Simulation summary

Calculations on Zr6FeMg5 (space group Immm) with DFT-r2SCAN yield a volume of 20.9 Å³ per atom. With DFT-PBEsol, we obtain for NbW5Mo (space group Fmm2) a volume of 15.9 Å³ per atom. With PET-OMat-S (machine-learned potential), we obtain for half-Heusler VCoGe a volume of 14.0 Å³ per atom. Calculations on α-AgGaO2 (+1.5% biaxial strain in the (0001) plane) with DFT-PBEsol yield a volume of 12.2 Å³ per atom. In experiments on unstrained AgGaO2 (Pna21), the volume is 13.59 Å³/atom (293 K, diffraction). With MACE-MPA-0 (machine-learned potential), we obtain for Y4Co3Zn (space group Pmm2) (+1% biaxial strain in the (010) plane) a volume of 21.2 Å³ per atom. Calculations on CoPdNi (space group Imm2) with DFT-PBEsol yield a volume of 11.9 Å³ per atom. With SevenNet-l3i5 (machine-learned potential), we obtain for PtGe4S2Te3 (space group Cm) a volume of 24.6 Å³ per atom. Calculations on Ag2HgSnS2Se2 (space group Fmm2) with TM yield a volume of 26.0 Å³ per atom. Calculations on Zr6PdSe2 (space group P-62m) (at 5 GPa) with DFT-PBEsol yield a volume of 18.8 Å³ per atom. With PET-OMat-S (machine-learned potential), we obtain for Ag6CdGa (space group P4/mmm) a volume of 18.1 Å³ per atom. Calculations on RbNa2ReO4 (space group I-4) with DFT-PBEsol yield a volume of 16.7 Å³ per atom. Calculations on Cu6Pb (space group R-3m) with DFT-r2SCAN yield a volume of 13.9 Å³ per atom.